Calculated properties

| compound | space group | case | experiment | method | remark | result |
|---|---|---|---|---|---|---|
| BaFeSi$_3$ (1 0 0) | I4mm, No. 107 | 12.7 Å slab | - | HSE | - | density of electronic states g(E) within roughly 0.2 eV on either side of the Fermi level 0.198 states/eV per atom; spin polarization near E$_F$ -11.89 %; maximum local spin moment 2.804 Bohr magnetons |
| CaRh$_3$Sn$_2$ | P6mm, No. 183 | substitutional Ta impurity at the Ca site, 1/6 substitution | - | AM05 | doubtful: it includes the strain energy of another functional's geometry | energy of substitution 1.77 eV |
| Li2CaAg2As2 | R-3m | neutral As-on-Ag antisite, 28-atom cell | - | HSE | - | density of electronic states g(E) within roughly 0.4 eV on either side of the Fermi level 0.053 states/eV per atom |
| Ca2AlSi | Amm2 | (010) surface, 6.6 Å film | - | HISS | - | theoretical band gap 0.00 eV |
| VMo | Fd-3m | neutral Mo vacancy, 32-atom cell | - | vdW-DF3-opt2 | - | density of electronic states g(E) within roughly 0.4 eV on either side of the Fermi level 1.004 states/eV per atom |
| Ba$_3$Au | - | (11$\bar{2}$0)-oriented film, ~14 Å thick, outermost Au replaced by Pd | - | GGA-PBEsol | - | theoretical band gap 0.00 eV |
| TaRhAl$_2$ | P4/mmm, No. 123 | - | - | GGA-PBEsol | - | mean atomic volume 14.7 Å³ per atom |
| Cd$_4$ZnS$_5$ (11$\bar{2}$0) | R3m, No. 160 | 6.1 Å slab | - | HSE | - | theoretical E$_g$ (direct) 2.818 eV |
| Ru2NiCu | P4/mmm | Li substituting for Cu, 1 in 9 | - | GGA-PBEsol | - | energy of substitution -0.03 eV |
| Zr$_5$TaSi$_4$ | P4/m, No. 83 | neutral Si-site vacancy, 30-atom supercell, referenced to the pure elements | - | GGA-PBEsol | - | E$_{form}$ 3.75 eV |
| Fe$_2$CoPtB$_2$ | Fmm2, No. 42 | neutral B-site vacancy, 36-atom supercell | - | GGA-PBEsol | - | mean outward relaxation of the nearest neighbours around the defect -0.009 angstrom; largest displacement magnitude among host-lattice atoms 0.077 angstrom |
| CuO | P42/mmc | Cr substituting for Cu, 1 in 16 | - | BEEF-vdW | - | density of electronic states g(E) within roughly 0.4 eV on either side of the Fermi level 0.541 states/eV per atom; spin polarization near E$_F$ 2.55 %; total spin magnetic moment of the cell 2.918 Bohr magnetons; maximum local spin moment 3.096 Bohr magnetons |
| TaS$_2$ | P4$_2$/mnm, No. 136 | - | TaS2 (Fmm2): volume = 35.06 Å³/atom (diffraction) | r²SCAN | - | mean atomic volume 20.2 Å³ per atom |
| Sc2ZrAl6 | P6/mmm | Hf substituting for Zr, 1 in 6 | - | MACE-MPA-0 (machine-learned potential) | - | energy of substitution 0.30 eV |
| AuCoS$_2$ (11$\bar{2}$0) | P6$_3$/mmc, No. 194 | 5.0 Å slab | - | HSEsol | - | theoretical E$_g$ (direct) 0.676 eV |
| Hf$_3$GeCN | P$\bar{3}$m1, No. 164 | substitutional O impurity at the N site, 12.5% O doping | - | HSE | - | density of electronic states g(E) within roughly 0.4 eV on either side of the Fermi level 0.261 states/eV per atom |
| La$_4$Y$_4$Sc (0 0 1) | I4/mmm, No. 139 | 5.1 Å slab | - | HSE | - | work function φ 2.60 eV |
| TeO$_2$ | Pmc2$_1$, No. 26 | - | TeO2 (amorphous): optical gap = 3.44 eV | HSE06+D3 | - | theoretical band gap 4.38 eV |
| ZrSn2S2Se4 | - | P substituting for Se (site 4 of 4) in a sheet, 1 in 12 | - | r²SCAN | doubtful | work function φ 6.39 eV |
| Ca8Bi3AsO2 | Amm2 | - | - | GGA-PBEsol | - | theoretical band gap 0.88 eV |
| hexagonal MgB$_2$ | - | substitutional As impurity at the Mg site, 1/18 substitution | - | PET-OMAD-S (machine-learned potential) | - | energy of substitution 2.08 eV |
| ScPt$_2$In | - | (110)-oriented film, ~9 Å thick, outermost In replaced by Mg | - | LDA | doubtful | density of electronic states g(E) within roughly 0.2 eV on either side of the Fermi level 0.545 states/eV per atom |
| BaSrPt (11$\bar{2}$0) | P3m1, No. 156 | 11.0 Å slab | - | HSE | - | theoretical band gap 0.00 eV |
| ZrCuAl | P-6m2 | (11-20) surface, 6.3 Å film | - | HSE | doubtful: it includes the strain energy of another functional's geometry | surface energy σ 1.90 J/m2 |